Calculated properties

compound  symmetry  case  theory  calculated largest eigenvalue gap in the neighborhood of the Fermi level [eV]  calculated energy gap between occupied and unoccupied states [eV]  measured
hexagonal C1 Cd1 F1 K1 O3  P-6c2  K-site Rb, 1 out of 6  GGA-PBEsol  3.151  3.151  undoped C1 Cd1 F1 K1 O3 (P-6m2): optical gap = 5.46 eV (powder, UV-vis diffuse reflectance)
In6AlP6As  P1  S substituting for P (site 4 of 6), 1 in 12  GGA-PBEsol  0.537  0.000  -